Cs2NaInI4 (P2/m) by HSE06 => calculated bandgap 3.4 eV
CuInAl3GaO8 (R3m) by r2SCAN+D3(BJ) => calculated bandgap 0.2 eV
AlSeH (P1), constrained to the GaSeH lattice by MGGAC => calculated bandgap 2.5 eV
4H-SiC (P63mc), -0.5% biaxial strain in the (11-20) plane by mTASK => calculated bandgap 3.0 eV [experiment: unstrained SiC (4H, P63mc): band gap = 3.2 eV (scanning tunnelling spectroscopy)]